First-principles data

Co (space group Fm-3m, no. 225) (-1% uniaxial deformation along [001]) was studied in EAM (force field), where its strain energy per atom equals 0.549 meV per atom and its uniaxial stress (tension positive) equals -1.518 GPa.
C4H9P7 (space group P2_1/m, no. 11) (keeping the C4H9As7 lattice) was studied in r²SCAN+D3(BJ) (remark: doubtful: the result may have an error that comes from the set-up or the analysis), where its average distance from the P site to its first coordination shell equals 2.115 Å.
Ca2AuP (space group R3m, no. 160) was studied in WC (remark: doubtful), where its hole effective mass (harmonic mean over directions) equals 1.156 m0.
Mo4GeC2As (space group P-6m2, no. 187) (keeping the Cr4GeC2As lattice) was studied in HSE06, where its calculated band-gap energy equals 0.00 eV.
Mo5Ru3Ni2 (space group Cm, no. 8) (at a pressure of 5 GPa) was studied in LDA, where its electronic density of states near the Fermi level (within about 0.2 eV) equals 0.942 states/eV per atom.
Within PET-MAD-S 1.6+D3(BJ) (machine-learned potential), AgAsF4 (space group P4/mmm, no. 123) is found to have a second-order elastic constant C11 of 156.5 GPa, a second-order elastic constant C12 of 86.56 GPa, a second-order elastic constant C13 of 59.65 GPa, a second-order elastic constant C33 of 148.2 GPa and a second-order elastic constant C44 of -4.56 GPa.
HfTiGe2O8 (space group I-4) (-0.8% biaxial strain in the (001) plane) was studied in WC, where its cell volume per atom equals 9.8 A^3/atom.
HfFe4Zr (space group F-43m, no. 216) (keeping the HfFe4Pd lattice) was studied in optB88-vdW, where its magnetization M equals 0.98 μ_B/atom.
Within r²SCAN+rVV10, 1T-HfTe2 (-1.6% uniaxial deformation along [11-20]) is found to have an electronic density of states near the Fermi level (within about 0.2 eV) of 0.189 states/eV per atom and an average vF of 4.032 10⁵ m/s.
BaCaAu2As2 (space group P-3m1, no. 164) was studied in PET-OMat-S (machine-learned potential), where its wavenumber of the lowest-lying optical phonon at the Brillouin zone centre (negative if imaginary) equals 44.93 cm⁻¹.
Within PBEsol, MgBeGe2P4 (space group I-4) is found to have a heat of formation of -0.24 eV/atom.
Within SevenNet-0 (machine-learned potential), Lu3IrO (space group R-3c, no. 167) is found to have a wavenumber of the lowest-lying optical phonon at the Brillouin zone centre (negative if imaginary) of -27.30 cm⁻¹.
Experimentally, unstrained NaZn4As3 (R-3m) has a = 4.169, c = 32.86 Å (200 K, diffraction). NaZn4As3 (space group R-3m, no. 166) (+0.8% uniaxial deformation along [11-20]) was studied in HSE06, where its unit-cell edge length c equals 32.91 Å, its density equals 5.117 g/cm^3, its mean NN distance equals 2.556 Å, its shortest bond length from Zn to its first coordination sphere equals 2.454 Å, its maximum first-shell Zn–neighbour separation r_max equals 2.639 Å and its strain averaged over the two transverse directions equals -0.196 %.
Si2H6O2S (space group Cmcm, no. 63) was studied in HSE06+D3 (remark: doubtful: two programs disagree under rVV10), where its cell volume per atom equals 13.8 A^3/atom.
Within HSE06, In2Al5P3As4 (space group R3m, no. 160) (at a pressure of 4 GPa) is found to have a calculated band-gap energy of 1.33 eV.
Measurements on unstrained Ga2Se3 (α, sphalerite, F-43m) find a smallest direct gap of 2.1 eV. Ga2Se3 (space group P61) (+1% biaxial strain in the (10-10) plane) was studied in HSE06, where its calculated smallest valence-to-conduction band gap at the same k-point equals 1.912 eV, its strain energy per atom equals 1.161 meV per atom and its average of the two in-plane principal stresses (tension taken as positive) equals 0.774 GPa.